Calculated properties

PET-OMAD-S (machine-learned potential) gives ordered Ta₀.₅Nb₀.₅C (P6̄m2) a single-crystal elastic constant C44 of 215.3 GPa. PET-OMat-S (machine-learned potential) predicts that Fe₂Co₃Ni₃ (P4mm) (uniaxial strain ε = -0.75% along [110]) has an atomic volume of 11 Å^3/atom. PBEsol predicts that La₂FeCoO₆ (C2/m) (remark: doubtful) has a relative energy vs. P1̄ ordering of 13.99 meV per atom. rVV10 gives MoReTe₄ (P6̄m2) a total magnetic moment per atom of 0.1 μB/atom. GW (G₀W₀@PBE) predicts that CdI2-type hafnium disulfide (-1% (0001) biaxial strain) has a calculated E_g (direct) of 2.710 eV. EAM (force field) predicts that TaWAl₆ (P4/mmm) has a lowest Γ-point phonon frequency excluding acoustic modes (imaginary reported as negative) of 44.75 cm⁻¹. SevenNet-0 (machine-learned potential) predicts that MgCu2-type SrAl₂ has an atomic volume of 24 Å^3/atom. LDA predicts that Mg₂ZnO₃ (P3̄m1) (uniaxial strain ε = +1% along [0001]) has a lowest Γ-point phonon frequency excluding acoustic modes (imaginary reported as negative) of 153.8 cm⁻¹. LDA predicts that ReMoO₆ (Amm2) has an atomic volume of 12 Å^3/atom. HSEsol predicts that MgTe (magnesium telluride) (P6₃mc) has a calculated E_g (direct) of 3.148 eV. As measured, MgTe (F-43m) has a band gap of 3.6 eV. PET-OMat-S (machine-learned potential) predicts that HfTiVN₃ (P3m1) (remark: without LO-TO splitting) has a highest optical phonon frequency at Γ of 555 cm⁻¹. PBEsol predicts that SnSi6Ge7 (R3) (-0.8% biaxial strain in the (0001) plane) has a calculated E_g (direct) of 1.292 eV. GFN1-xTB (tight binding) predicts that fcc platinum has an atomic volume of 17 Å^3/atom. Experimentally, it has a volume of 15.08 Å³/atom (diffraction). r2SCAN predicts that ordered GeS₀.₃₇₅Se₀.₆₂₅ (C2/m) has an E_f of -0.1 eV atom⁻¹. PBEsol predicts that ordered Na₂S₀.₅Se₀.₅ (P4/mmm) (-1% (001) biaxial strain) has a conduction-band effective mass of 0.25 mₑ. PBEsol+D3 gives hexagonal cadmium selenide an atomic volume of 27 Å^3/atom. In the lab, it shows a volume of 28.05 Å³/atom (diffraction). HSE06@PBE predicts that rock-salt AgCl (Fm-3m) has a calculated band-gap energy of 2.4 eV. In experiments on it, the band gap is 3.2 eV (298 K). HSE06@PBE gives a sheet of InTe (on the lattice of InSe) a calculated band-gap energy of 2.2 eV. PBE+D3(BJ) gives NbW3Se8 (Pmm2) (+1.2% uniaxial strain along [100]) a cell parameter a of 3.357 Å, a b lattice parameter of 12.63 Å, a unit-cell edge length c of 5.732 Å, a mass density of 8.718 g/cm³, a mean nearest-neighbour (NN) spacing of 2.541 Å and a minimum first-shell coordination distance d_min of Nb of 2.572 Å. PBE+U gives LiNiVO₄ (lithium nickel vanadate) (Cmcm) (sheared by +1.8% between the [010] and [100] axes) a total magnetic moment per atom of 0.3 μB/atom. PBE gives HfCrCN (R3m) (using the HfWCN cell parameters) a density of states N(E) averaged over approximately E_F ± 0.2 eV of 0.438 states/eV per atom, an average band velocity magnitude at E_F of 2.938 10⁵ m/s, a spin polarization P close to the Fermi level of 58.31 % and a maximum atom-resolved spin moment of 2.401 Bohr magnetons. EAM (force field) predicts that Mo₆AgPt (Pm3̄) has an atomic volume of 16 Å^3/atom. MACE-MPA-0 (machine-learned potential) predicts that HfTaNbC₃ (P3m1) (remark: without LO-TO splitting) has a highest optical phonon frequency at Γ of 637 cm⁻¹. PBEsol gives alpha-Ga2O3 (R-3c) (-2.4% biaxial strain in the (0001) plane) (remark: without LO-TO splitting) a highest optical phonon frequency at Γ of 705 cm⁻¹. In experiments on Ga2O3 (corundum, R-3c), the highest zone-centre phonon is 686.7 cm⁻¹ (film, Raman scattering).